DFT results

HfZr3C4 (C2/m), +1.5% biaxial strain in the (010) plane | GGA-PBE | cell volume per atom: 13.2 Å³ per atom
orthorhombic NbTi2Si6 (C222) | MACE-MPA-0 (machine-learned potential) (remark: without LO-TO splitting) | maximum zone-center phonon frequency (no LO-TO splitting): 397 1/cm
trigonal ordered Ga0.5In0.5Sb (P3m1) | PET-OMAD-S (machine-learned potential) | Hill-averaged shear modulus GH: 21.39 GPa | modulus of elasticity (Hill average): 55.24 GPa | C11: 72.61 GPa | C12: 32.24 GPa | C13: 24.51 GPa | C33: 89.49 GPa
8H-SiC (P63mc), started as P63mc (form 1) | GFN1-xTB (tight binding) | cell volume per atom: 11.3 Å³ per atom; vs experiment: volume = 10.34 Å³/atom (8-layer polytype, diffraction)
orthorhombic zinc germanium nitride (Pna21), -1.2% biaxial strain parallel to (010) | GGA-PBE | average electron effective mass: 0.18 m0
trigonal CaTiO2Te (P3m1) | MACE-MPA-0 (machine-learned potential) | heat of formation: -2.33 eV atom⁻¹
rock salt silver chloride, uniaxial [110] strain of +1.5% | GGA-PBEsol | ε(0): 12.3; vs experiment: unstrained AgCl (Fm-3m): static permittivity = 11.15 (295 K)
tetragonal Zr2NbN3 (I4/mmm), uniaxial [001] strain of +1.5%, laterally clamped | GGA-PBE | average nearest-neighbor distance ⟨dNN⟩: 2.245 angstrom | minimum first-shell distance around Nb: 2.266 angstrom | maximum first-shell bond length around niobium: 2.332 angstrom
GeBi2STe3, sheet | DFT-LDA (remark: doubtful) | ionization potential: 5.48 eV
BaZnAsF (P4/nmm), -2.4% uniaxial strain along [100] | HSE06@PBE | computed minimum direct band gap: 0.918 eV
BaCa3O4 (C2/m) | PBE+D3(BJ) (remark: doubtful: it includes the strain energy of another functional's geometry) | heat of formation: -2.87 eV atom⁻¹
cubic NaI (sodium iodide) (Fm-3m), under 3 GPa pressure | SevenNet-0 (machine-learned potential) | cell volume per atom: 29.7 Å³ per atom; vs experiment: NaI (Fm-3m) at ambient pressure: volume = 33.90 Å³/atom (diffraction)
tetragonal InAl2 (I4/mmm), under 12 GPa pressure | r²SCAN+rVV10 | computed E_gap: 0.00 eV
hexagonal GaSc5N6 (P-6m2), uniaxial [0001] strain of -1.5% | GGA-PBEsol | directionally averaged hole effective mass (harmonic mean): 0.325 m0 | strain energy Es: 2.785 meV atom⁻¹ | σ (uniaxial, tension positive): -4.689 GPa
monoclinic GaAlO3 (C2/m), applied [001]–[010] shear of +6.75% | PBE0@PBE | computed E_gap: 6.02 eV; vs experiment: GaAlO3 (alloy, R-3c): band gap = 6.45 eV (film, XPS energy-loss onset)
monoclinic Sr3Nb2S7 (C2/m), under 1 GPa pressure | GGA-PBEsol | cell volume per atom: 22.7 Å³ per atom
monoclinic Ag3Cu3Sn2 (Pm), +2.4% biaxial strain parallel to (001), zero out-of-plane strain | r2SCAN meta-GGA | computed E_gap: 0.00 eV
AuCl, sheet | revPBE+D3(BJ) | ionization potential: 5.68 eV
cubic Zn3P2 (zinc phosphide) (Ia-3), under 10 GPa pressure | r2SCAN meta-GGA | cell volume per atom: 16.5 Å³ per atom; vs experiment: Zn3P2 (P42/nmc) at ambient pressure: volume = 18.59 Å³/atom (diffraction)
L10 TiGa (P4/mmm), +2.4% biaxial strain in the (001) plane | r2SCAN meta-GGA (remark: without LO-TO splitting) | maximum zone-center phonon frequency (no LO-TO splitting): 270 1/cm
trigonal VSe2 (vanadium diselenide) (P-3m1) | MS2 (remark: doubtful: it includes the strain energy of another functional's geometry) | heat of formation: -0.72 eV atom⁻¹
anatase-type SnO2 (I41/amd) | PBEsol0 | computed minimum direct band gap: 4.016 eV; vs experiment: SnO2 (P42/mnm): band gap = 3.7 eV (n-type)
trigonal Rb3Cr5O9 (P31m) | PBE+U | length of lattice vector a: 9.025 angstrom | c-axis lattice parameter: 6.009 angstrom
tetragonal TiNbRu2 (P4/mmm), uniaxial [110] strain of -2.25% | r2SCAN meta-GGA (remark: without LO-TO splitting) | maximum zone-center phonon frequency (no LO-TO splitting): 306 1/cm
monoclinic Ga2AlPAs2 (Pm) | GGA-PBEsol | heat of formation: -0.38 eV atom⁻¹
tetragonal YNiF6 (P42/mcm) | PBE+U | magnetization M: 0.38 Bohr magnetons per atom
Mg10TlIn (C2) | revTPSS (remark: doubtful: it includes the strain energy of another functional's geometry) | heat of formation: -0.04 eV atom⁻¹
trigonal ordered Sc0.625Al0.375N (P3m1) | PET-MAD-S 1.6 (machine-learned potential) | heat of formation: -1.75 eV atom⁻¹
CuAu-type copper indium diselenide | HSE06 hybrid DFT (remark: doubtful: the pseudopotential, basis or grid may have caused an error) | computed E_gap: 0.00 eV; vs experiment: CuInSe2 (phase not stated): band gap = 1.04 eV (direct, p-type)
rhombohedral ordered KCl0.75Br0.25 (R-3m) | r2SCAN meta-GGA (remark: without LO-TO splitting) | maximum zone-center phonon frequency (no LO-TO splitting): 192 1/cm
monoclinic ordered GeSe0.8Te0.2 (C2/m) | DFT-LDA | heat of formation: -0.24 eV atom⁻¹
rhombohedral Mg2AsI (R3m) | r²SCAN+D3(BJ) | cell volume per atom: 31.1 Å³ per atom